First-principles data

| Crystal | Space group | Case | expt. | Functional | Remark | Result |
|---|---|---|---|---|---|---|
| CsCaBrCl₂ | P4/mbm | - | - | GGA-PBEsol | - | CBM effective mass 0.53 m₀ |
| RhMn | Pm-3m | on the lattice of RhGa | unstrained RhMn (tetragonal CuAu (L1_0) type, P4/mmm): ordered moment 2.3 μB (for Mn, 77 K, neutron diffraction) | AM05 | - | DOS within ~0.2 eV of EF 0.814 states/eV per atom; mean carrier speed at the Fermi energy 3.942 10⁵ m/s; spin polarisation near the Fermi level 75.95 %; maximum site-projected spin moment 3.359 Bohr magnetons |
| ordered W₀.₂₅Mo₀.₇₅C | P6̄m2 | - | - | PET-OMAD-S (machine-learned potential) | without LO-TO splitting | highest phonon wavenumber at q = 0 (without LO–TO splitting) 678 cm-1 |
| CsNa₂BiBr₆ | R3 | - | - | PET-MAD-S 1.6 (machine-learned potential) | - | Hill shear modulus 4.79 GPa; aggregate Young's modulus Y (VRH) 12.91 GPa; stiffness matrix element C11 21.82 GPa; stiffness matrix element C12 12.52 GPa; stiffness matrix element C13 9.89 GPa; stiffness matrix element C33 19.48 GPa |
| LaCoC₂ | Amm2 | - | - | DFT-LDA | - | theoretical band gap Eg 0.00 eV |
| TaNbSi₂C₄ | P3m1 | - | - | HSE12s | - | bulk modulus K 218 GPa |
| Mg₃Sc₃Rh₂ | P6̄2m | - | - | optB88-vdW | - | DOS within ~0.2 eV of EF 0.741 states/eV per atom |
| ordered W₁.₅Mo₀.₅Rh | Fmm2 | - | - | HSE | - | theoretical band gap Eg 0.00 eV |
| AgInTe2 | I-42m | +1% biaxial strain in the (110) plane, other dimensions held | - | r²SCAN | - | strain energy Es 1.020 meV atom⁻¹; mean in-plane stress (negative in compression) 0.452 GPa |
| PdMn7 | Fm-3m | -1% biaxial strain in the (001) plane | - | SevenNet-l3i5 (machine-learned potential) | - | strain energy Es 1.525 meV atom⁻¹; mean in-plane stress (negative in compression) -2.249 GPa |
| BaV₂P₂ | I4/mmm | - | - | AM05 | - | DOS within ~0.2 eV of EF 0.654 states/eV per atom |
| TiNbZn₂ | P4/mmm | - | - | GGA-PBEsol | - | intrinsic resistivity at 300 K 18.4 micro-ohm cm |
| Ag2GaAlO4 | I-4 | - | - | GGA-PBEsol | without LO-TO splitting | highest phonon wavenumber at q = 0 (without LO–TO splitting) 755 cm-1 |
| magnesium orthosilicate (Mg₂SiO₄) | P3̄m1 | - | Mg2SiO4 (forsterite, Pnma): band gap 8.4 eV (single crystal) | GW (G₀W₀@r²SCAN) | - | theoretical band gap Eg 7.86 eV |
| YGaH₆ | R3̄m | - | - | rSCAN | doubtful: it includes the strain energy of another functional's geometry | ΔHf -0.07 eV/atom |
| LiAsCO | Cmcm | - | - | HSE06+D3(BJ) | - | CBM effective mass 0.77 m₀ |
| PtNi | R-3m | - | - | GGA-PBEsol | - | mean atomic volume 13.0 A^3/atom |
| Cs₂ThBr₅I | I4mm | -1.6% uniaxial strain along [100] | - | GGA-PBEsol | - | strain energy Es 0.470 meV atom⁻¹; stress along the uniaxial loading direction (positive for tension) -0.245 GPa |
| HfCo₂Ag | P4/mmm | on the lattice of HfCo2Cu | - | r²SCAN | - | mean nearest-neighbor separation 2.595 Å; avg. NN distance at the Ag site (12 neighbors) 2.632 Å |
| AcHgO₆I | P312 | +3% biaxial strain in the (0001) plane, other dimensions held | - | SCAN+rVV10 | - | theoretical direct gap Eg,dir 1.650 eV |
| GaAlO2 | R-3m | +1.2% uniaxial strain along [1-100] | - | r²SCAN | - | unit-cell parameter c 18.17 Å; theoretical density 5.146 g cm⁻³; mean nearest-neighbor separation 1.931 Å; shortest Al–neighbor distance in the first coordination shell 1.891 Å; maximum first-shell bond length around aluminum 1.906 Å; mean transverse strain ε_trans -0.174 % |
| Sr2Ca2I3Br5 | Cm | - | - | rVV10 | - | mean atomic volume 38.1 A^3/atom |
| SrPbSeO6 | P312 | - | - | HSE | - | theoretical band gap Eg 3.12 eV |
| M-type lutetium tantalate | C2/c | -2.4% biaxial strain in the (001) plane, other dimensions held | unstrained LuTaO4 (M'-type fergusonite, P2/a, P2/c): static permittivity 16.2 (ceramic, 300 K, infrared reflectivity fit) | GGA-PBEsol | - | static dielectric constant 18.5 |